Calculated properties

crystal  symmetry  system  functional  remark  mean atomic volume [A^3/atom]  experiment
ZrSnPt3Se10  P3m1  at 1.5 GPa  r2SCAN+D3(BJ)  -  21.9  -
magnesium metavanadate  C2/m  -0.8% (001) biaxial strain  r2SCAN meta-GGA  doubtful: this method may have relaxed the cell to another structure than the given one  12.9  unstrained MgV2O6 (C2/m): volume 11.28 Å³/atom (diffraction)